Calculated properties

| Crystal | Space group | System | Functional | Remark | Result | observed |
|---|---|---|---|---|---|---|
| tetragonal perovskite TiPbO3 | - | -0.5% biaxial strain in the (110) plane | TPSS | - | calculated E_g 1.7 eV | - |
| Mg3CdO4 (magnesium cadmium oxide) | Pm-3m, No. 221 | +1% biaxial strain in the (110) plane | PBEsol | without LO-TO splitting | highest Γ-point phonon frequency 563 cm^-1 | - |
| Cr2Nb2CN | P4mm, No. 99 | +1.5% uniaxial strain along [100] | r2SCAN+rVV10 | - | density of states within about 0.2 eV of the Fermi energy 0.411 states/eV per atom | - |
| In2GaP3 (indium gallium phosphide) | P3m1, No. 156 | +1% biaxial strain in the (0001) plane | PBE | - | strain-induced change in total energy 1.838 meV per atom; average in-plane normal stress (+ tensile, − compressive) 1.307 GPa | - |
| Zr18FeCo4Si4 (zirconium iron cobalt silicide) | Pm, No. 6 | - | PBE | - | heat of formation -0.4 eV atom⁻¹ | - |
| CrVO3 | R3c | +1% biaxial strain in the (0001) plane, other dimensions held | PBEsol | - | magnetization M 0.2 Bohr magnetons per atom | - |
| fcc Co | - | - | LDA | - | mean atomic volume 10 Å^3/atom | volume = 11.13 Å³/atom (291 K, diffraction) |
| SnSiO4 | C2, No. 5 | +1.2% biaxial strain in the (010) plane | PBE+D3(BJ) | - | calculated E_g 2.0 eV | - |
| intermetallic NaPd3 | I4/mmm, No. 139 | +3% biaxial strain in the (001) plane | PBEsol | - | strain perpendicular to the (001) plane -4.189 % | - |
| TaPbSe2 (tantalum lead selenide) | P-6m2, No. 187 | - | PBEsol | - | lattice parameter a 3.422 Å; c-axis lattice parameter 9.362 Å; theoretical density 9.550 g/cc; ⟨d_NN⟩ 2.691 Å | a = 3.45, c = 9.35 Å (alpha phase, hexagonal, X-ray diffraction) |
| ZnTiO3 (zinc titanium oxide) | Pna21, No. 33 | +3% biaxial strain in the (001) plane, other dimensions held | PBE | - | calculated smallest direct gap 2.853 eV | unstrained ZnTiO3 (R-3): band gap = 3.1 eV |
| In2GaSb3 (indium gallium antimonide) | Imm2, No. 44 | - | r2SCAN | doubtful: the gap is so narrow that the bands may be crossed or inverted | calculated smallest direct gap 0.132 eV | - |